Computed values

According to HSE06 hybrid DFT, In3GaAl2N3AsP2 (space group P1) has a density of states N(E) averaged over approximately EF ± 0.4 eV of 0.093 states/eV per atom.
According to DFT (PBEsol), Fe substituting for Sn in α-Sn (space group Fd-3m) (12.5% Fe) has a density of states N(E) averaged over approximately EF ± 0.4 eV of 0.665 states/eV per atom, a degree of spin polarisation around EF of -34.62 %, a net spin magnetization integrated over the cell of 2.582 μB and a largest on-site spin moment of 2.548 μB.
According to HSE06 hybrid DFT, SrAlSi2 (space group P-3m1) has a density of states N(E) averaged over approximately EF ± 0.4 eV of 0.131 states/eV per atom, a Hill-averaged shear modulus GH of 42.08 GPa, a Young's modulus (Voigt–Reuss–Hill average) of 102.5 GPa, an elastic constant C11 of 138.2 GPa, an elastic constant C12 of 40.22 GPa and an elastic constant C13 of 28.11 GPa.
At the HISS level, Sc3PtGa5 (space group P-62m) shows a density of states N(E) averaged over approximately EF ± 0.4 eV of 0.171 states/eV per atom.
According to HSE06 hybrid DFT, Sr4MgIn3 (space group R-3m) has a density of states N(E) averaged over approximately EF ± 0.4 eV of 0.507 states/eV per atom.
According to DFT (PBEsol), a Pt-for-Pd substitution (next to 6 Sn and 3 Y) in trigonal Pd1 Sn1 Y1 (space group P31m, trigonal) (1 in 9) has a density of states N(E) averaged over approximately EF ± 0.4 eV of 0.395 states/eV per atom.
At the MS1 level, tetragonal Mn3 N2 (space group P4/mmm, tetragonal) shows a density of states N(E) averaged over approximately EF ± 0.4 eV of 0.330 states/eV per atom and a largest on-site spin moment of 3.069 μB. When Mn3 N2 (I4/mmm) is measured, the ordered moment is 3.4 μB (for Mn, 11 K, neutron powder diffraction).
According to MVS, AgSO4 (space group P-1) has a density of states N(E) averaged over approximately EF ± 0.4 eV of 0.321 states/eV per atom.